DFT results

Within HSE06@PBE, In2SeS(100) surface (Pmn21, orthorhombic) (6.1 Å thin film) is found to have an ionization energy of 5.92 eV.

Experimentally, BN (cubic, F-43m) has an electron affinity of -0.3 eV. Within DFT (LDA), a 2D slab of boron nitride (Fmm2, orthorhombic) (2-layer-thick film) is found to have an electron affinity of 2.07 eV.

Measurements on BaC2N2S2 (C2/c) find a = 10.188, b = 6.872, c = 8.522 Å (diffraction, on the paper's own axes). BaC2N2S2 (C2/c, monoclinic) was studied in DFT-PBEsol, where its lattice constant a equals 10.41 Å, its lattice constant b equals 6.713 Å, its lattice constant c equals 8.410 Å, its density equals 2.865 g/cm³, its mean distance to the nearest neighbour equals 1.542 Å and its β of the conventional cell equals 90.06 °.

Within SevenNet-l3i5 (machine-learned potential), a neutral missing nitrogen atom (next to 1 Si) in zinc silicon nitride (P3m1, trigonal) (biaxially strained by -0.75% in the (0001) plane (ordered-cell indices), supercell of 36 atoms, chemical potentials of the pure elements) is found to have a formation energy of 1.06 eV.

Experimentally, Rb2PdC2 (P-3m1) has an optical gap of 2.77 eV (at the absorption edge's inflection point, at an unstated temperature, by diffuse reflectance, on a powder). Within DFT (r2SCAN), Rb2PdC2 (P-3m1, trigonal) is found to have a computed band gap of 1.67 eV.

Within DFT-PBE, MoSi2C3(010) surface (Imm2, orthorhombic) (19.2 Å thin film) is found to have a density of states within about 0.2 eV of the Fermi level of 0.403 states/eV per atom.

Within DFT (LDA), a sheet of Cu2STe (P4mm) (2 layers) is found to have a density of states within about 0.2 eV of the Fermi level of 0.598 states/eV per atom.

Hf3TiN4 (Pm-3m) was studied in DFT (LDA) (remark: doubtful: it includes the strain energy of another functional's geometry), where its formation energy equals -2.42 eV/atom.

Within PET-MAD-S 1.6 (machine-learned potential), HfZrMo2C4 (C2/m, monoclinic) is found to have a bulk modulus of 257 GPa.

Within DFT (LDA), In2CuIrSn2(11-20) surface (R-3m, rhombohedral) (9.0 Å thin film) is found to have a mean distance to the nearest neighbour of 2.658 Å, a distance between the film's outermost nuclei of 6.877 Å and a shortest distance between two atoms of 2.636 Å.

Within DFT (r2SCAN), FeTeS (Pmn21, orthorhombic) is found to have a volume of 17.3 Å³/atom.

Within hybrid DFT (HSE06), a neutral native sulfur interstitial in Hg2SSe (P3m1, trigonal) (36-atom supercell) is found to have a computed widest gap near the Fermi level of 0.334 eV and a computed gap between filled and empty levels of 0.334 eV.

Within HSE06@PBE, a 2D slab of BiSbS3 (R3m, rhombohedral) (2-layer-thick film) is found to have a computed band gap of 1.07 eV.

Within DFT-PBEsol, a neutral W vacancy in WSiC2 (P63mc) (32-atom cell, from the pure elements) is found to have a formation energy of 2.67 eV.

Experiment gives bulk CdCl2 (R-3m) a band gap of 6.4 eV (single crystal, near-normal-incidence reflectance). Within DFT (LDA), cadmium chloride(001) surface (Pnnm, orthorhombic) (3.9 Å thin film) is found to have a computed smallest direct gap of 3.185 eV.

Hf2Sn2Se3S5 (Cm) was studied in r2SCAN+D3(BJ)-ATM (remark: doubtful: it includes the strain energy of another functional's geometry), where its formation energy equals -1.15 eV/atom.

Ru2Pt (Immm, orthorhombic) was studied in DFT-PBEsol, where its volume equals 13.9 Å³/atom.

Within r2SCAN+rVV10, a neutral interstitial lithium atom in NbWSe4 (Pmmn, orthorhombic) (24-atom supercell, elemental reference states) (remark: doubtful: it includes the strain energy of another functional's geometry) is found to have a formation energy of -1.76 eV.

Within DFT-PBEsol, CoNi2Si6(100) surface (Immm, orthorhombic) (3.8 Å thin film) (remark: doubtful) is found to have a density of states within about 0.2 eV of the Fermi level of 0.290 states/eV per atom.

Within revPBE, an arsenic substitutional on germanium in Zr2Ge2PCl (P4mm, tetragonal) (1 out of 8) (remark: doubtful) is found to have a density of states within about 0.4 eV of the Fermi level of 0.267 states/eV per atom.

ScGe2SbSe5 (P3m1) was studied in rev-vdW-DF2, where its formation energy equals -0.65 eV/atom.

HfPtSi2 (Pmn21, orthorhombic) was studied in revPBE (remark: doubtful: it includes the strain energy of another functional's geometry), where its formation energy equals -0.58 eV/atom.

Within DFT-PBE, a neutral missing silicon atom (site 1 of 2) in palladium silicide (P31m, trigonal) (27-atom supercell) is found to have a mean outward shift of the defect site's first shell of neighbours of 0.063 Å and a largest shift of a host atom of 0.232 Å.

Within SevenNet-l3i5+D3(BJ) (machine-learned potential), Bi4SnGe3O14 (R-3m, rhombohedral) is found to have an elastic Debye temperature of 419.2 K.